Simulation summary

| crystal | space group | case | observed | functional | remark | result |
|---|---|---|---|---|---|---|
| CaBi2O6 | P-31m | (11-20) surface, 5.5 Å film | - | HSE06 hybrid DFT | - | calculated minimum direct band gap 2.472 eV |
| Ta4AlC3 | P63/mmc | - | - | r2SCAN+SOC | - | mean density of states in a window of roughly ±0.4 eV centred on EF 0.304 states/eV per atom |
| monoclinic RbKBi₂O₄ | C2 | (100) slab, film thickness 16.3 Å | - | HISS+SOC | - | calculated band gap 3.33 eV |
| orthorhombic Mg₈PdAu₂ | Immm | - | - | r2SCAN meta-GGA | - | ΔHf -0.42 eV atom⁻¹ |
| monoclinic Ca₃Rh₈In | Cm | neutral Ca antisite on the Rh site (Ca_{Rh}) (site 4 of 4), supercell of 36 atoms | - | HSE06 hybrid DFT | - | mean density of states in a window of roughly ±0.4 eV centred on EF 0.584 states/eV per atom |
| hexagonal Rb₂NaP | P6₃/mmc | - | - | DFT (PBEsol) | - | K0 16 GPa |
| trigonal Hf₂VC₃ | P3̄m1 | - | - | PBEsol+SOC | - | mean density of states in a window of roughly ±0.4 eV centred on EF 0.351 states/eV per atom |
| MgScNiCu | F-43m | (110) surface, 8.8 Å film | - | BLYP | doubtful: it includes the strain energy of another functional's geometry | specific surface energy 0.87 J/m² |
| tetragonal CrRuIr₆ | P4/mmm | Co at the Ru position (Co_{Ru}), 1 of 4 replaced | - | r2SCAN meta-GGA | - | length of lattice vector a 5.392 angstrom; cell length c 3.816 angstrom; mean distance between the dopant and its 12 nearest neighbours 2.703 angstrom; relative change in volume per atom -0.502 % |
| orthorhombic ZrSb | Cmcm | (010) slab, film thickness 15.6 Å | - | r2SCAN meta-GGA | - | average nearest-neighbor distance 2.903 angstrom; film thickness measured between the outermost atomic centers 14.06 angstrom; min. internuclear distance 2.846 angstrom |
| orthorhombic Fe₂Co | Fmmm | (001) slab, film thickness 11.9 Å | - | DFT (PBEsol) | - | specific surface energy 2.83 J/m² |
| Hf2Co2Au | P4/mbm | (100) surface, 6.9 Å film | - | HSE06 hybrid DFT | - | calculated band gap 0.00 eV |
| LaTaGe | - | (100) film, about 8 Å thick (on the ordered crystal's own axes), with Ce for the outermost La | - | HISS | - | calculated band gap 0.00 eV |
| trigonal Li₂TeCl₆ | P3̄1m | free-standing 2D crystal, layer number N = 1 | - | SevenNet-0+D3(BJ) (machine-learned potential) | - | cleavage energy 0.17 J/m² |
| beta-PtO₂ | - | - | PtO2 (P-3m1): band gap = 1.8 eV (nanostructure, quoted from Jin et al.) | HSE06 hybrid DFT | - | calculated max. energy gap near EF 1.866 eV; calculated occupied-unoccupied gap 1.866 eV |
| triclinic CdAlCl₄ | P1̄ | free-standing 2D crystal, thickness of 2 layers | - | DFT-LDA | - | electron affinity (EA) 3.85 eV |
| MnP-type NiGe | - | (110) slab, film thickness 7.2 Å | - | optB86b-vdW | doubtful: it includes the strain energy of another functional's geometry | specific surface energy 1.86 J/m² |
| cubic TiRhCuAl | F4̄3m | Zn at the Al position (Zn_{Al}), 1 of 8 replaced | - | r2SCAN meta-GGA | - | length of lattice vector a 6.044 angstrom; mean distance between the dopant and its 8 nearest neighbours 2.638 angstrom; relative change in volume per atom -0.144 % |
| orthorhombic CuAg₃V₄O₁₂ | Immm | - | - | PBEsol+DMFT | - | largest paramagnetic-state d-shell local moment at long times 0.804 Bohr magnetons; largest instantaneous d-electron local moment 1.516 Bohr magnetons |
| orthorhombic Al₅PAsSb₃ | Imm2 | (010) slab, film thickness 6.3 Å | - | r2SCAN meta-GGA | - | electron affinity (EA) 4.94 eV |
| monoclinic Y₆CSe₃S₂ | C2/m | (010) slab, film thickness 5.8 Å | - | DFT (PBEsol) | - | mean density of states in a window of roughly ±0.2 eV centred on EF 0.636 states/eV per atom |
| tetragonal ordered CdS₀.₂Se₀.₈ | I4̄m2 | (100) slab, film thickness 8.5 Å | - | optB86b-vdW | - | electron affinity (EA) 4.52 eV |
| monoclinic Ba₂ZnNAs | P2₁/m | (010) slab, film thickness 6.2 Å | - | HSE06 hybrid DFT | - | E_vac − E_VBM 3.26 eV |
| Sc3Rh2Ag | P4/mmm | (110) surface, 9.0 Å film | - | HSE06 hybrid DFT | doubtful: it includes the strain energy of another functional's geometry | specific surface energy 1.44 J/m² |